With DFT (PBEsol), we obtain for a neutral missing lanthanum atom (VLa) (site 2 of 5) in tetragonal BiLa14Mg in P4/mmm (supercell size: 32 atoms) a density of states within about 0.4 eV of the Fermi energy of 1.417 states/eV per atom. With PBEsol+SOC, we obtain for the (110) surface plane of tetragonal Al3IrFe2 in P4/mmm (4.1 Å thick) a work function Φ of 4.66 eV. With DFT (PBEsol), we obtain for Au5Ag4Zn4 in P-1 (remark: doubtful) a density of states within about 0.4 eV of the Fermi energy of 0.302 states/eV per atom. Calculations on the (110) surface of Zr2AuZn in P4/mmm (6.6 Å film) with hybrid DFT (HSE06) (remark: doubtful: it includes the strain energy of another functional's geometry) yield a surface energy σ of 1.58 J/m². With DFT (PBEsol), we obtain for Ag substituting for Zn in ZnBF5 in C2/c (1 in 4) a total spin moment per cell of 1 μB and a largest local spin magnetic moment μ_spin of 0.550 μB. Calculations on tetragonal SnZnNb14 in P4/mmm with HSE12s yield a density of states within about 0.4 eV of the Fermi energy of 0.890 states/eV per atom. With BLYP, we obtain for phosphorus-site chlorine (ClP) in rock-salt InP in Fm-3m (1/16 substitution) (remark: doubtful: it includes the strain energy of another functional's geometry) a substitution energy of -2.57 eV. With DFT-LDA, we obtain for the (11-20) surface plane of hexagonal KTe in P6_3/mmc (8.3 Å thick) an ionisation energy of 3.90 eV. In experiments on V6C5 (P3112), the volume is 9.79 Å³/atom (diffraction). With DFT (PBEsol), we obtain for monoclinic V6C5 in C2/m a volume per atom of 9.5 Å^3/atom. With vdW-DF3-opt2, we obtain for the (100) surface plane of monoclinic Zn2Hg3Te5 in C2 (20.0 Å thick) (remark: doubtful: it includes the strain energy of another functional's geometry) a surface energy σ of 0.49 J/m². Calculations on Sn substituting for Ga in Ba2RuIrGa6 in Fm-3m (1 in 24) with DFT (PBEsol) yield an a of 9.622 Å, a mean distance between the dopant and its 2 nearest neighbours of 2.672 Å and a volume change per atom of 0.265 %. Calculations on the (11-20) surface plane of rhombohedral IrKS2 in R-3m (7.4 Å thick) with mBEEF yield an electron affinity χ of 3.07 eV.